DFT results

* RbCdSbBr3Cl3 in P1: r2SCAN meta-GGA volume 35.3 A^3/atom
* NbNiB in P-62m: DFT (PBEsol) (remark: doubtful: the average over energy may be far from the value at the Fermi level itself, and can even change the other way) density of states within about 0.2 eV of the Fermi energy 0.459 states/eV per atom
* CsNaSn₂Cl₆ in #146: B3PW91 calculated electronic band gap 4.34 eV
* sphalerite zinc telluride: DFT (PBEsol) maximum zone-centre vibrational frequency of the computational cell 181.0 cm⁻¹
* indium(III) telluride (In₂Te₃) in #167: r2SCAN meta-GGA formation energy per atom -0.35 eV atom⁻¹; vs measured: In2Te3 (β, F-43m): formation enthalpy -199 kJ/mol
* SnGeO₂ in #129: rev-vdW-DF2 volume 17.0 A^3/atom
* zirconia (ZrO₂) in #137, -2% biaxial strain in the (100) plane: r2SCAN meta-GGA unit-cell parameter c 5.121 angstrom, density ρ 6.182 g/cm^3, avg. NN distance r_NN 2.077 angstrom, minimum first-shell coordination distance d_min of Zr 2.065 angstrom, longest Zr bond length in the first coordination shell 2.100 angstrom, (100) out-of-plane strain 1.587 %; vs measured: unstrained ZrO2 (tetragonal, P42/nmc): a = 3.64, c = 5.27 Å (high-temperature form), density 6.1 g/cm³
* RhCu₂Sn in #12: r2SCAN meta-GGA density ρ 10.16 g/cm^3, avg. NN distance r_NN 2.699 angstrom, mean interatomic distance between tin and its 12 nearest neighbouring atoms 2.722 angstrom
* LaSc₃S₄ in #221, +1.5% biaxial strain in the (001) plane: r2SCAN meta-GGA density of states within about 0.2 eV of the Fermi energy 0.602 states/eV per atom, E_strain 6.726 meV/atom, mean in-plane stress σ_∥ (positive = tensile) 3.362 GPa
* PbHfO3 in R3m: N12-SX calculated lowest direct band-gap energy E_dir 4.333 eV; vs measured: PbHfO3 (perovskite, Pbam): band gap 3.4 eV (optical measurement)
* Nb₆C₃N in #146: r2SCAN meta-GGA density ρ 7.844 g/cm^3, avg. NN distance r_NN 2.157 angstrom, a 5.427 angstrom, unit-cell parameter c 15.13 angstrom, mean distance between the niobium site and the 4 closest atoms 2.198 angstrom
* CsCoS₂ in #71: TM net magnetic moment μ 0.83 μB/atom
* Nb₂Ti₂C₃ in #160: PET-OMAD-S (machine-learned potential) elastic modulus C44 53.58 GPa, Voigt-Reuss-Hill Poisson ratio ν_VRH 0.325, longitudinal acoustic velocity (polycrystalline average) 7.160 km/s, transverse wave speed c_T in a polycrystalline solid 3.648 km/s, Debye temperature from elastic wave velocities 535.0 K
* Cs₂CaZnAs₂ in #115: DFT (PBEsol) calculated electronic band gap 0.81 eV
* BaPdSb in #187, on the lattice of BaPdAs: AM05 density of states within about 0.2 eV of the Fermi energy 0.594 states/eV per atom, average electron speed at the Fermi level 4.787 10⁵ m/s
* InGa₃VSb₅ in #160: r2SCAN meta-GGA formation energy per atom -0.10 eV atom⁻¹